- Al4P3As [R3m], (11-20) surface, 9.8 Å film: HSE06 calculated direct band gap 1.833 eV
- Si5C3 [P-43m], substitutional In impurity at the Si site (In_Si) (next to 4 Si), sublattice concentration 1/20: HSE06 (remark: doubtful: the moment doesn't fit the electron count, so bands are partly filled on this k-mesh) calculated occupied-unoccupied gap 0.000 eV, M_tot per cell 1.25 μB, largest single-site spin moment (m_max) 0.276 μB
- Ga2AlBAs4 [P3m1], (11-20) surface, 7.7 Å film: PBEsol calculated direct band gap 1.305 eV
- In2CS [P3m1], (11-20) surface, 3.8 Å film: PBEsol γ_surf 0.70 J m⁻²
- MoGe2 [Pnma]: r2SCAN density of states N(E) averaged over approximately EF ± 0.4 eV 0.119 states/eV per atom
- ordered Ga0.25Al0.75As [P-3m1], substitutional Cd impurity at the Al site (Cd_Al) (site 2 of 2), sublattice concentration 1/12: PBEsol substitution energy 1.07 eV
- Ba2Bi3(010) surface [Immm], slab thickness = 3.9 Å: revPBE+D3(BJ) calculated electronic band gap 0.00 eV; vs observed: bulk Ba2Bi3 (Immm): band gap 0 eV (a metal, no gap)
- 4Hb-TaSe2, two-dimensional (2D) nanosheet, 1L nanosheet: rev-vdW-DF2 density of states N(E) averaged over approximately EF ± 0.2 eV 0.623 states/eV per atom
- RuPd2NiGe2 [P4/nmm]: PBEsol density of states N(E) averaged over approximately EF ± 0.4 eV 0.613 states/eV per atom
- Y2BiSbO7 [Imma]: PBE average volume per atom 14.1 Å3/atom
- ordered Sn0.75Si0.25O2 [Cmmm], substitutional F impurity at the O site (F_O) (next to 1 Si and 2 Sn), sublattice concentration 1/16: PBEsol substitution energy 0.31 eV
- Zn2La [Fd-3m], neutral Zn-site vacancy (V_Zn), Zn-rich limit, 24-atom supercell: PET-OMat-S (machine-learned potential) formation energy E_f 1.27 eV
- α-alane (AlH3): HSE06@PBE calculated electronic band gap 3.25 eV; vs observed: optical gap 3.72 eV (powder, UV-vis diffuse reflectance absorption edge)
- ordered Hf0.25Ti0.75NCl [Cmm2]: PET-OMAD-S+D3(BJ) (machine-learned potential) average volume per atom 16.2 Å3/atom
- CuO [P42/mmc], neutral O vacancy, 32-atom cell, Cu-rich: PBEsol formation energy E_f 0.86 eV
- SnSi2 [P-3m1], (11-20) surface, 4.1 Å film, hydrogen-capped: PBE EA 3.11 eV
- dhcp Co(0001) surface, slab thickness = 9.9 Å: AM05 density of states N(E) averaged over approximately EF ± 0.2 eV 0.964 states/eV per atom, DOS spin polarization near EF -64.68 %, largest single-site spin moment (m_max) 1.648 μB
- GeSSe [P3m1], two-dimensional (2D) nanosheet, 2-layer: PBE+D3(BJ) energy of cleavage 0.39 J m⁻²
- alpha-BeO(10-10) surface, slab thickness = 9.3 Å: LDA (remark: doubtful: it includes the strain energy of another functional's geometry) γ_surf 1.71 J m⁻²
- ordered BSi6.5Sn7.5 [P1], long dopant–dopant distance: r2SCAN closest separation of the B atom pair 7.157 angstrom
- CdHfAs2O8 [I-4m2], (100) surface, 3.4 Å film: PBE EA 4.90 eV
- Ru2Ni(11-20) surface [P-3m1], slab thickness = 3.9 Å: PBE density of states N(E) averaged over approximately EF ± 0.2 eV 1.368 states/eV per atom
- WMoS2Se2 [Pm]: GLLB-SC hole effective mass (harmonic mean over directions) 0.891 m0
- ordered Mg0.4Cd0.4Zn0.2Te [Cm], neutral Cd-site vacancy (V_Cd) (site 1 of 2), 30 atoms per supercell: PBEsol+D3 (remark: doubtful: the moment doesn't fit the electron count, so bands are partly filled on this k-mesh) M_tot per cell 0.935 μB, largest single-site spin moment (m_max) 0.410 μB
- ordered LiBr0.75Cl0.25 [Pm-3m]: HSE06@PBE calculated max. energy gap near EF 6.332 eV, calculated occupied-unoccupied gap 6.332 eV
- ordered Mg0.75Zn0.25O [R-3m]: PBE lattice parameter a 3.025 angstrom, c lattice constant 29.57 angstrom, D_calc 4.301 g/cm^3, nearest-neighbor distance averaged over all atoms 2.129 angstrom, closest atom–atom distance 2.117 angstrom
- γ-GaSe: rev-vdW-DF2 average electron effective mass 0.10 m0; vs observed: GaSe (phase not stated): electron mass 1.6 m_e (along c)
- Na3Cl2Br(11-20) surface [P-6m2], slab thickness = 8.0 Å: LAK EA 2.11 eV
- ordered In0.5Ga0.5Sb(11-20) surface [P3m1], slab thickness = 6.7 Å: r2SCAN calculated direct band gap 1.133 eV; vs observed: bulk In0.5Ga0.5Sb (alloy, F-43m): band gap 0.34 eV
- Ni2PAsS2 [P2_1]: PBE (remark: without LO-TO splitting) highest-frequency Γ mode without LO–TO splitting 386 cm^-1
- NbMoSSe3 [P3m1], substitutional P impurity at the S site (P_S) (next to 3 Nb), sublattice concentration 1/6: PBE+D3(BJ) density of states N(E) averaged over approximately EF ± 0.4 eV 0.383 states/eV per atom
- MgTaNbO6 [P-421m]: MACE-MPA-0 (machine-learned potential) formation energy -2.91 eV atom⁻¹